Calculations on orthorhombic Ti₁₂Sn₃Pb in Imm2 with PET-MAD-S 1.6 (machine-learned potential) yield a mean atomic volume of 18.2 Å^3/atom.
Calculations on cubic AgAuSn in F4̄3m with r2SCAN meta-GGA yield a mean atomic volume of 22.3 Å^3/atom.
Calculations on triclinic Zn₃CdHg₂S₆ in P1 with HSE06 hybrid DFT yield a mean atomic volume of 22.7 Å^3/atom.
Calculations on monoclinic Co₄Ni₈Cu in C2/m with EAM (force field) yield a mean atomic volume of 11.0 Å^3/atom.
Calculations on tetragonal SrAuN in P4/nmm with r2SCAN meta-GGA yield a mean atomic volume of 19.1 Å^3/atom.
Calculations on VRh2 in Fmmm with r2SCAN meta-GGA yield a mean atomic volume of 13.6 Å^3/atom.
Calculations on A15 triniobium tin in Pm3̄n with r2SCAN meta-GGA yield a mean atomic volume of 18.6 Å^3/atom. Measurements on Nb3Sn (Pm-3n) find a volume of 18.42 Å³/atom (diffraction).
With DFT (PBEsol), we obtain for CuPt-ordered InGaSb₂ a mean atomic volume of 31.6 Å^3/atom.
Calculations on tetragonal AgCuIn₂Te₄ in I4̄2m with PET-OMat-S (machine-learned potential) yield a mean atomic volume of 33.0 Å^3/atom.
With EAM (force field), we obtain for triclinic Pd₈Ni₃Pt in P1 a mean atomic volume of 14.0 Å^3/atom.
Calculations on monoclinic In₄SiGeO₂ in C2 with SevenNet-l3i5 (machine-learned potential) yield a mean atomic volume of 23.2 Å^3/atom.
Calculations on hexagonal lutetium oxyselenide in P6₃/mmc with HSE06 hybrid DFT yield a mean atomic volume of 16.4 Å^3/atom.
With r2SCAN meta-GGA, we obtain for trigonal LiRhS₂ in P3̄m1 a mean atomic volume of 15.7 Å^3/atom.
With PET-OMat-S (machine-learned potential), we obtain for cubic Fe₃Sn in Pm3̄m a mean atomic volume of 13.7 Å^3/atom. Measurements on Fe3Sn (P63/mmc) find a volume of 13.98 Å³/atom (diffraction).
With HSE06 hybrid DFT, we obtain for tetragonal BeAg₂SiSe₄ in I4̄ a mean atomic volume of 22.4 Å^3/atom.
With r2SCAN meta-GGA, we obtain for hexagonal Sc₈Te in P6̄2m a mean atomic volume of 24.5 Å^3/atom.
With PET-OMat-S (machine-learned potential), we obtain for orthorhombic HfZr₂Ti₂N₅ in Immm a mean atomic volume of 11.1 Å^3/atom.
With r2SCAN meta-GGA, we obtain for triclinic Pt₄Cu₅Ge in P1̄ a mean atomic volume of 13.4 Å^3/atom.
Calculations on Rb4ThSe4 in P-1 with HSE06 hybrid DFT yield a mean atomic volume of 40.8 Å^3/atom.
Calculations on monoclinic Li₃TaNb₂Co₃Al₃ in Cc with DFT (PBEsol) yield a mean atomic volume of 13.3 Å^3/atom.
With HSE06 hybrid DFT, we obtain for monoclinic Ni₂AgSn₄ in C2/m a mean atomic volume of 19.7 Å^3/atom.
Calculations on orthorhombic Cd₂Hg₂SSe₃ in Amm2 with MACE-MPA-0 (machine-learned potential) yield a mean atomic volume of 29.7 Å^3/atom.
Calculations on orthorhombic Al₅P₂As₃ in Imm2 with DFT (PBEsol) yield a mean atomic volume of 21.9 Å^3/atom.
Calculations on tetragonal BaPb₃Ca₄Te₈ in I4/mmm with DFT (PBEsol) yield a mean atomic volume of 33.6 Å^3/atom.
With r2SCAN meta-GGA, we obtain for monoclinic AgSi₂As₃ in Cc a mean atomic volume of 22.2 Å^3/atom.
Calculations on monoclinic InGaTe₃ in C2 with r2SCAN meta-GGA yield a mean atomic volume of 35.0 Å^3/atom.
With r2SCAN meta-GGA, we obtain for CuSbTe in Pnma a mean atomic volume of 28.4 Å^3/atom.
Calculations on tetragonal AgCd₂GaO₄ in I4̄2m with SevenNet-l3i5 (machine-learned potential) yield a mean atomic volume of 15.6 Å^3/atom.
With HSE06 hybrid DFT, we obtain for tetragonal MgFeNi₂C in P4/mmm (remark: doubtful) a mean atomic volume of 11.5 Å^3/atom.
Calculations on tetragonal Nb₈Mn in I4/mmm with DFT (PBEsol) yield a mean atomic volume of 16.7 Å^3/atom.
With DFT-LDA, we obtain for tetragonal K₄Li₃AgSe₄ in I4̄2m a mean atomic volume of 22.8 Å^3/atom.
Calculations on tetragonal Co₂FeAl in I4/mmm with HSE06 hybrid DFT yield a mean atomic volume of 11.5 Å^3/atom.